When LuAuSe2 in P2/c is calculated with r²SCAN+rVV10, the magnetization M is 0.00 μ_B/atom. When SrMnSb2 in Pnma is calculated with GGA-PBE, the site magnetic moment (max.) is 3.72 μB, the net magnetization is 0.00 T, the unsigned degree of spin polarisation at EF is 0.0 % and the energy of the lowest non-ferromagnetic order relative to the ferromagnetic state is -333 meV per magnetic atom. As measured, SrMnSb2 (Pnma) has an ordered moment of 4 μB (orthorhombic Pnma, single crystal, for Mn, 80 K, single-crystal neutron diffraction).